First-principles data

| Crystal | Space group | Case | Theory | Remark | Result | observed |
|---|---|---|---|---|---|---|
| trigonal CaAs2O6 | P-31m | - | PBE+D3(BJ) | doubtful | hole mass (harmonic mean over directions) 3.463 m_e | - |
| trigonal MgAl2CGe | P3m1 | 1.5 GPa | PBE | - | density of states within about 0.2 eV of the Fermi level 0.195 states/eV per atom | - |
| orthorhombic CuAlNBr | I2_12_12_1 | +1.6% (001) biaxial strain, out-of-plane dimension fixed | PET-MAD-S 1.6 (machine-learned potential) | - | energy relative to the unstrained cell 6.219 meV/atom; mean in-plane stress, positive in tension 3.667 GPa | - |
| orthorhombic BaSiO3 (barium metasilicate) | Amm2 | biaxially strained by -1% in the (001) plane | rigid-ion Morse (force field) | - | energy relative to the unstrained cell 2.181 meV/atom; mean in-plane stress, positive in tension -2.657 GPa | - |
| B1 neodymium monotelluride | - | - | PBE+U | - | volume 32.3 Å³/atom | volume 30.99 Å³/atom (diffraction) |
| monoclinic Nb3WIr4Si4 | Pm | - | MACE-MPA-0 (machine-learned potential) | - | formation energy -0.75 eV/atom | - |
| tetragonal ZrGeO4 (zirconium germanate) | P4/mmm | - | r2SCAN | - | volume 10.1 Å³/atom | ZrGeO4 (I41/a): volume 10.41 Å³/atom (diffraction) |
| In5P3Sb2 | R3m | - | r2SCAN | - | formation energy -0.26 eV/atom | - |
| cubic Mg2TlZn | F-43m | - | r2SCAN | - | volume 21.3 Å³/atom | - |
| monoclinic Co2Cu2AlGaAs2 | Pm | - | optB88-vdW | - | calculated band gap 0.00 eV | - |
| rhombohedral Ta4Mo2RuCo | R-3m | biaxially strained by -1% in the (0001) plane | PBEsol | - | lattice constant a 4.403 Å; lattice constant c 21.97 Å; density 14.53 g/cm³; mean distance to the nearest neighbour 2.699 Å; shortest distance from Co to its first shell of neighbours 2.695 Å; longest distance from Co to its first shell of neighbours 2.722 Å | - |
| trigonal ScTaO2Te2 | P3m1 | - | PBE+D3(BJ) | - | volume 19.0 Å³/atom | - |
| BaReO3 | P63mc | -2% biaxial strain in the (0001) plane | PET-OMAD-S (machine-learned potential) | - | volume 14.6 Å³/atom | - |
| tetragonal K2SrH2I2 | P4/mmm | 4 GPa | PBE+D3(BJ) | - | volume 28.6 Å³/atom | - |
| trigonal Li2AgHF2 | P-3m1 | biaxially strained by -1.5% in the (0001) plane | PBE+D3(BJ) | - | density of states within about 0.2 eV of the Fermi level 0.059 states/eV per atom; energy relative to the unstrained cell 1.792 meV/atom; mean in-plane stress, positive in tension -1.963 GPa | - |
| SrPbNb2O6 | P4/mmm | +3% biaxial strain in the (001) plane | optB88-vdW | - | calculated band gap 0.00 eV | - |
| trigonal ScIn2YN4 | P3m1 | - | PET-MAD-S 1.6 (machine-learned potential) | - | lowest optical phonon at the zone centre (negative if imaginary) 78.79 cm⁻¹ | - |
| rhombohedral CdZnTe2 | R3m | - | PBE+D3 | - | calculated band gap 0.67 eV | - |
| hexagonal WCrP2Cl2 | P-6m2 | - | r2SCAN | - | calculated band gap 0.00 eV | - |
| MgCd2Zn2Te5 | Imm2 | +2% biaxial strain in the (001) plane | PBEsol | - | hole mass (harmonic mean over directions) 0.210 m_e; energy relative to the unstrained cell 3.376 meV/atom; mean in-plane stress, positive in tension 0.887 GPa | - |
| tetragonal PtAs2 (platinum diarsenide) | I4/mmm | - | PBE+D3(BJ) | - | density of states within about 0.2 eV of the Fermi level 0.452 states/eV per atom; mean Fermi velocity 6.903 10⁵ m/s | - |
| monoclinic ZrTiSn2Te8 | P2/m | - | PBE+D3(BJ) | - | volume 29.6 Å³/atom | - |
| Ta3VSe8 | - | isolated sheet | r2SCAN | - | density of states within about 0.2 eV of the Fermi level 0.352 states/eV per atom; spin polarisation near the Fermi level -30.67 % | - |
| orthorhombic PbCaZr2O6 | Cmmm | - | WC | - | mean electron effective mass 0.65 m_e | - |